Calculated properties

Co₂AgCu (P6̄m2, hexagonal) | optB88-vdW | net magnetic moment μ 0.82 μB/atom
NaCl-type strontium monotelluride, uniaxial strain ∥ [001]: +1.2% | HSE06 | calculated bandgap energy 2.64 eV [expt.: unstrained SrTe (Fm-3m): smallest direct gap 3.6 eV (optical spectroscopy)]
La₃TlC (Pm3̄m, cubic) | GGA-PBE | DOS within ~0.2 eV of EF 0.722 states/eV per atom | Hill shear modulus 34.86 GPa | VRH Young's modulus 86.56 GPa | second-order elastic constant C11 103.3 GPa | second-order elastic constant C12 32.11 GPa | second-order elastic constant C44 34.37 GPa
hexagonal WSi2 (P6222), -3.6% biaxial strain in the (0001) plane | optB88-vdW | mean atomic volume 13.2 Å³ per atom [expt.: unstrained WSi2 (I4/mmm): volume 13.48 Å³/atom (diffraction)]
Ba₃ZrTi₂O₉ (P4/mmm, tetragonal), sheared by +4.5% between the [110] and [001] axes | r²SCAN | E_strained − E_unstrained 9.625 meV/atom | shearing stress 5.079 GPa
In4AlP4As (Cm) | GGA-PBE | directional harmonic mean hole mass ⟨1/mh*⟩⁻¹ 0.135 m_0
BaMgC2O6 (R-3c) | r²SCAN (remark: doubtful: it includes the strain energy of another functional's geometry) | E − E(R3̄m) -0.85 meV/atom
InB₂N₃ (Fmm2, orthorhombic) | rev-vdW-DF2 | mean atomic volume 11.0 Å³ per atom